Calculated properties

[DFT-LDA] Sc2Si4O11 (space group P-1) (remark: doubtful): orientationally averaged effective hole mass (harmonic average) = 5.648 m₀
[DD-RSH-CAM] BaZrF6 (space group Fm-3m), on the lattice of SrZrF6: calculated lowest direct band-gap energy E_dir = 13.68 eV
[HSE06 hybrid DFT] Lu4S4TeSe (space group C2/m), lattice parameters set to Y4S4TeSe values: calculated lowest direct band-gap energy E_dir = 2.970 eV
[r2SCAN meta-GGA] Pb2SiGe2C (space group P3m1): electronic density of states near the Fermi level (within about 0.4 eV) = 0.162 states/eV per atom, Γ-point frequency of the computational cell's topmost phonon branch = 581.7 cm-1
[PET-MAD-S 1.6 (machine-learned potential)] Hf2ZrCN2 (space group P3m1): softest optical mode frequency at q = 0 (negative if unstable) = 92.59 cm-1
[rVV10] Ti3S2Te4 (space group P3m1), pressure: 6 GPa: volume = 22.4 Å³ per atom
[GGA-PBEsol] BaAg2AlS4 (space group I222) (remark: doubtful): electron-phonon coupling parameter = 0.715, 300 K electron mean free path = 2.946 nm
[rev-vdW-DF2] Ag2CdSiSTe3 (space group Cm): Debye characteristic temperature from elastic data = 161.1 K
[HSE06 hybrid DFT] Ba3SrZn2P2Sb2 (space group Pm): volume = 33.3 Å³ per atom
[r2SCAN meta-GGA] Ba2Zn3Si (space group P-6m2): volume = 27.7 Å³ per atom
[r2SCAN meta-GGA] CaMgAgAuZn (space group C222_1): volume = 21.1 Å³ per atom
[HSE06 hybrid DFT] Sn3S3Se2Te (space group P3m1): electronic density of states near the Fermi level (within about 0.2 eV) = 0.115 states/eV per atom
[DFT-LDA] HfNb2Mo3 (space group Cmmm): calculated energy gap = 0.00 eV
[GGA-PBEsol] Hf2RuZn (space group P4/mmm): volume = 17.0 Å³ per atom
[r2SCAN+D3(BJ)] tellurium (space group P3_121), pressure: 1 GPa: volume = 32.7 Å³ per atom [experiment: Te (P3121) at ambient pressure: volume 34.00 Å³/atom (diffraction)]
[HSE06+D3] BI3 (space group P63/m), at 8 GPa (remark: without LO-TO splitting): highest phonon wavenumber at q = 0 (without LO–TO splitting) = 745 cm-1
[rVV10] SnGeBi2S5 (space group R3m) (remark: doubtful: differences from other cells or methods may come from unequal k-meshes, smearings or other settings): softest optical mode frequency at q = 0 (negative if unstable) = 26.81 cm-1
[TASK] MgCdHgSe3 (space group P-4m2): effective mass of electrons = 0.17 m₀
[GGA-PBEsol] Al3BN2P2 (space group P-4m2) (remark: doubtful: the gap is so narrow that the bands may be inverted): effective mass of electrons = 0.37 m₀
[PET-OMAD-S (machine-learned potential)] ordered InP0.4As0.6 (space group I-4m2): C44 = 36.13 GPa, ν_VRH = 0.296, theoretical Vickers hardness (Hv, empirical model) = 4.054 GPa, longitudinal acoustic velocity (polycrystalline average) = 4.191 km s⁻¹, S-wave velocity of the polycrystalline material = 2.255 km s⁻¹, Debye characteristic temperature from elastic data = 249.6 K
[HSE12s+SOC] Ga5Al2P3Sb4 (space group R3m), (0001) plane strained biaxially by +3%, remaining dimensions unchanged: calculated energy gap = 0.00 eV
[r2SCAN meta-GGA] AgNi3Al4 (space group Cmmm): formation energy = -0.49 eV per atom
[GGA-PBEsol] BiVO4 (space group C2/m): calculated lowest direct band-gap energy E_dir = 2.598 eV
[r2SCAN meta-GGA] Cu2SnS3 (space group Cmc21): mass per unit volume = 4.733 g/cm^3, ⟨dNN⟩ = 2.314 Å, lattice parameter along the a axis = 11.44 Å, b = 6.618 Å, lattice parameter c = 6.338 Å, average distance from Sn to its 4 nearest neighbors = 2.459 Å [experiment: a = 11.457, b = 6.627, c = 6.322 Å (laboratory powder XRD, on the paper's own axes); Cu2SnS3 (cubic, F-43m): density 4.69 g/cm³ (X-ray density from lattice parameters)]
[r2SCAN meta-GGA] Sr2OIBr (space group Ima2), under biaxial strain of +1.5% in the (100) plane: lattice parameter along the a axis = 6.317 Å, b = 12.69 Å, lattice parameter c = 7.706 Å, mass per unit volume = 4.279 g/cm^3, ⟨dNN⟩ = 2.738 Å, shortest center-to-vertex distance in the Br coordination polyhedron = 3.177 Å
[GGA-PBEsol] TiCuAl3 (space group I4mm) (remark: without LO-TO splitting): highest phonon wavenumber at q = 0 (without LO–TO splitting) = 314 cm-1
[GGA-PBEsol] ScPt2Ag (space group P4/mmm): electronic density of states near the Fermi level (within about 0.4 eV) = 0.187 states/eV per atom
[r2SCAN meta-GGA] Sn11C (space group P3m1): volume = 32.1 Å³ per atom
[r2SCAN meta-GGA] SrCa2Zn (space group P4mm) (remark: doubtful): ρph(300 K) in the ab plane = 26.27 uOhm cm, electron-phonon coupling parameter = 0.287
[r2SCAN meta-GGA] TaSi4C4Sn (space group P3m1): volume = 12.9 Å³ per atom
[HSE06 hybrid DFT] NbSTe (space group P3m1): calculated energy gap = 0.00 eV
[HSE06 hybrid DFT] Ca3As2P (space group P-62m), under uniaxial strain of +0.75% in the [0001] direction: softest optical mode frequency at q = 0 (negative if unstable) = 90.99 cm-1